Computed values

When ScAuBa2O4 (space group P4/mmm) is calculated with r2SCAN, the bandgap pressure coefficient α_P is -9.0 meV/GPa, the calculated slope of E_g versus the natural logarithm of volume is 0.87 eV, the calculated volume deformation potential of the minimum direct band gap is -0.13 eV and the incompressibility K is 96.7 GPa.
When MoNaSbO5 (space group P2_1/c) is calculated with r2SCAN, the bandgap pressure coefficient α_P is -37.0 meV/GPa, the calculated slope of E_g versus the natural logarithm of volume is 1.51 eV, the calculated volume deformation potential of the minimum direct band gap is 1.81 eV and the incompressibility K is 40.7 GPa.
We ran r²SCAN+rVV10 on VWSe2S2 (space group P-6m2) and found that its bandgap pressure coefficient α_P is -66.8 meV/GPa, its calculated slope of E_g versus the natural logarithm of volume is 2.48 eV, its calculated volume deformation potential of the minimum direct band gap is -0.75 eV, its fractional change in magnetic moment per fractional change in volume is 0.47 and its incompressibility K is 37.1 GPa.
When BaBiTaO6 (space group P-31c) is calculated with r2SCAN, the bandgap pressure coefficient α_P is 31.0 meV/GPa, the calculated slope of E_g versus the natural logarithm of volume is -2.26 eV, the calculated volume deformation potential of the minimum direct band gap is -1.62 eV and the incompressibility K is 72.7 GPa.
When C14H6Dy2K2O18 (space group P-1) is calculated with r²SCAN+rVV10 (remark: 4f levels left out), the bandgap pressure coefficient α_P is -26.9 meV/GPa, the calculated slope of E_g versus the natural logarithm of volume is 0.93 eV, the calculated volume deformation potential of the minimum direct band gap is 0.91 eV and the incompressibility K is 34.4 GPa.
We ran r2SCAN on Al3GaN4 (space group Pmn2_1) and found that its bandgap pressure coefficient α_P is 40.3 meV/GPa, its calculated slope of E_g versus the natural logarithm of volume is -8.35 eV, its calculated volume deformation potential of the minimum direct band gap is -8.35 eV and its incompressibility K is 207 GPa.
We ran r²SCAN+U on MgCrTi(PO4)3 (space group R3c) and found that its bandgap pressure coefficient α_P is -3.5 meV/GPa, its calculated slope of E_g versus the natural logarithm of volume is 0.50 eV, its calculated volume deformation potential of the minimum direct band gap is 0.20 eV, its fractional change in magnetic moment per fractional change in volume is 0.07 and its incompressibility K is 140 GPa.
When RbC6HO4Cl2·2H2O (space group P2_1/c) is calculated with r²SCAN+rVV10, the bandgap pressure coefficient α_P is -47.8 meV/GPa, the calculated slope of E_g versus the natural logarithm of volume is 0.92 eV, the calculated volume deformation potential of the minimum direct band gap is 0.93 eV and the incompressibility K is 19.3 GPa.
We ran r2SCAN on TaAgF6 (space group P4_2/mcm) and found that its bandgap pressure coefficient α_P is -47.4 meV/GPa, its calculated slope of E_g versus the natural logarithm of volume is 1.92 eV, its calculated volume deformation potential of the minimum direct band gap is 1.89 eV and its incompressibility K is 40.5 GPa.
We ran r2SCAN on AgBaF5 (space group P-1) and found that its bandgap pressure coefficient α_P is -30.4 meV/GPa, its calculated slope of E_g versus the natural logarithm of volume is 1.00 eV, its calculated volume deformation potential of the minimum direct band gap is 1.00 eV and its incompressibility K is 33.0 GPa.
We ran r²SCAN+rVV10 on BaAl2S4 (space group Cccm) and found that its bandgap pressure coefficient α_P is -30.1 meV/GPa, its calculated slope of E_g versus the natural logarithm of volume is 1.13 eV, its calculated volume deformation potential of the minimum direct band gap is 1.13 eV and its incompressibility K is 37.5 GPa.
We ran r2SCAN on Zn3Sb4O6F6 (space group I-43m) and found that its bandgap pressure coefficient α_P is -57.1 meV/GPa, its calculated slope of E_g versus the natural logarithm of volume is 4.64 eV, its calculated volume deformation potential of the minimum direct band gap is 4.01 eV and its incompressibility K is 81.3 GPa.
When VTi2MgO6 (space group R3) is calculated with r²SCAN+U, the bandgap pressure coefficient α_P is -5.2 meV/GPa, the calculated slope of E_g versus the natural logarithm of volume is 0.97 eV, the fractional change in magnetic moment per fractional change in volume is 0.27 and the incompressibility K is 186 GPa.
We ran r2SCAN on K2SnP2O7 (space group P21/c) and found that its bandgap pressure coefficient α_P is 11.9 meV/GPa, its calculated slope of E_g versus the natural logarithm of volume is -0.36 eV, its calculated volume deformation potential of the minimum direct band gap is -0.46 eV and its incompressibility K is 30.4 GPa.
We ran r2SCAN on AgInO5S (space group C2/c) and found that its bandgap pressure coefficient α_P is 31.5 meV/GPa, its calculated slope of E_g versus the natural logarithm of volume is -2.07 eV, its calculated volume deformation potential of the minimum direct band gap is -1.49 eV and its incompressibility K is 65.7 GPa.
When In2ScF5 (space group C2/c) is calculated with r2SCAN, the bandgap pressure coefficient α_P is -309 meV/GPa, the calculated slope of E_g versus the natural logarithm of volume is 6.54 eV, the calculated volume deformation potential of the minimum direct band gap is 4.40 eV and the incompressibility K is 21.2 GPa.
We ran r²SCAN+rVV10 on HgCs4Sb2 (space group R-3m) and found that its bandgap pressure coefficient α_P is 152 meV/GPa, its calculated slope of E_g versus the natural logarithm of volume is -1.80 eV, its calculated volume deformation potential of the minimum direct band gap is -2.46 eV and its incompressibility K is 11.8 GPa.
When Ta2TiO6 (space group P4_2/mnm) is calculated with r²SCAN+U, the bandgap pressure coefficient α_P is -8.3 meV/GPa, the calculated slope of E_g versus the natural logarithm of volume is 1.66 eV, the calculated volume deformation potential of the minimum direct band gap is 1.51 eV, the fractional change in magnetic moment per fractional change in volume is 0.74 and the incompressibility K is 199 GPa.
We ran r²SCAN+U on CrMg6O8 (space group Fm-3m) and found that its bandgap pressure coefficient α_P is -2.7 meV/GPa, its calculated slope of E_g versus the natural logarithm of volume is 0.42 eV, its calculated volume deformation potential of the minimum direct band gap is 0.14 eV, its fractional change in magnetic moment per fractional change in volume is 0.15 and its incompressibility K is 151 GPa.
When EuRbAsS3 (space group P2_1/c) is calculated with r²SCAN+rVV10, the bandgap pressure coefficient α_P is -22.9 meV/GPa, the calculated slope of E_g versus the natural logarithm of volume is 0.60 eV, the calculated volume deformation potential of the minimum direct band gap is 0.55 eV, the fractional change in magnetic moment per fractional change in volume is 0.01 and the incompressibility K is 26.2 GPa.
When SnSe (space group Cmcm) is calculated with r²SCAN+rVV10, the bandgap pressure coefficient α_P is -439 meV/GPa, the calculated slope of E_g versus the natural logarithm of volume is 6.97 eV, the calculated volume deformation potential of the minimum direct band gap is 1.43 eV and the incompressibility K is 15.9 GPa. When SnSe (alpha-SnSe, GeS type, orthorhombic Pnma) is measured, the bulk modulus is 31.1 GPa (synchrotron powder XRD in DAC).
When BiYCaSrO6 (space group P-1) is calculated with r2SCAN, the bandgap pressure coefficient α_P is 40.9 meV/GPa, the calculated slope of E_g versus the natural logarithm of volume is -5.38 eV, the calculated volume deformation potential of the minimum direct band gap is -5.75 eV and the incompressibility K is 131 GPa.
We ran r²SCAN+U on CrAgF5 (space group C2/m) and found that its bandgap pressure coefficient α_P is 3.4 meV/GPa, its calculated slope of E_g versus the natural logarithm of volume is -0.24 eV, its calculated volume deformation potential of the minimum direct band gap is -0.29 eV, its fractional change in magnetic moment per fractional change in volume is 0.08 and its incompressibility K is 71.1 GPa.
We ran r2SCAN on V5KSe8 (space group Cm) and found that its bandgap pressure coefficient α_P is 10.0 meV/GPa, its calculated slope of E_g versus the natural logarithm of volume is -0.54 eV, its calculated volume deformation potential of the minimum direct band gap is -0.60 eV, its fractional change in magnetic moment per fractional change in volume is 0.30 and its incompressibility K is 54.2 GPa.